First-principles data

formula	symmetry	functional	V/N [Å3/atom]	observed
cubic RuScBa2O6	Fm-3m	r2SCAN	13.5	-
tetragonal V5CuK4O15Cl	P4	r2SCAN	16.4	volume 16.40 Å³/atom (diffraction)
trigonal Ba2BO3Br	P-3m1	r2SCAN	21.0	-
rhombohedral GeSe	R-3m	r²SCAN+rVV10	23.7	GeSe (Pnma): volume 22.57 Å³/atom (diffraction)
orthorhombic NH4CdCl3	Pnma	r²SCAN+rVV10	14.5	-
trigonal YCu3O6H6Cl3	P-3m1	r2SCAN	11.7	-
tetragonal PdCs2H4	P42/mnm	r²SCAN+rVV10	23.6	-
orthorhombic ZnBaF5	Immm	r2SCAN	17.9	-
tetragonal W2Sr3N6	I4/mmm	r2SCAN	14.8	-
triclinic ordered Ba0.5Ca0.5O2	P-1	r2SCAN	15.1	-
monoclinic V2MgO6	C2/c	r2SCAN	13.5	V2MgO6 (C2/m): volume 11.28 Å³/atom (diffraction)
thortveitite-type Mg2P2O7	-	r2SCAN	10.7	volume 10.69 Å³/atom (diffraction)
BaFeTeO6	P312	r²SCAN+U	14.9	-
monoclinic ZrF4	C2/c	r2SCAN	12.3	ZrF4 (P42/m): volume 12.04 Å³/atom (293 K, diffraction)
YbBi2O4Br	P4/mmm	r2SCAN	17.1	volume 16.91 Å³/atom (diffraction)
cubic ordered Mg0.25Zn0.75S	P-43m	r2SCAN	20.3	-